First-principles data

* LiIrTe2 [R-3m]: r²SCAN+D3(BJ) V/N 23 Å³/atom
* InAlPSb [R3m]: HSE06 V/N 27 Å³/atom
* Ba₄N₂HI [R3̄m], +2.25% uniaxial strain along [0001]: AM05 V/N 28 Å³/atom
* Pd₄SnBi [F4̄3m]: HISS V/N 18 Å³/atom
* CsKCu₂Cd₂S₄ [Cmm2]: LDA+U V/N 23 Å³/atom
* LaAg₂Al [Fm3̄m]: WC V/N 21 Å³/atom
* YRu₂Sb₂ [I4/mmm]: MS-PBEl V/N 21 Å³/atom
* InGa₂AlAs₄ [Pmm2], -1.6% biaxial strain in the (001) plane: r2SCAN V/N 24 Å³/atom
* PdGeSe₄ [P2/m]: HSE06+D3(BJ) V/N 21 Å³/atom
* AsCl₂Br [P1], at 6 GPa: LDA V/N 21 Å³/atom
* ErSF [P4/nmm]: PBEsol (remark: not the ground state) V/N 16 Å³/atom; vs expt.: volume 15.94 Å³/atom (diffraction)
* BiTeF [P3m1], +1.6% uniaxial strain along [11-20]: r²SCAN+D3(BJ)-ATM+SOC V/N 25 Å³/atom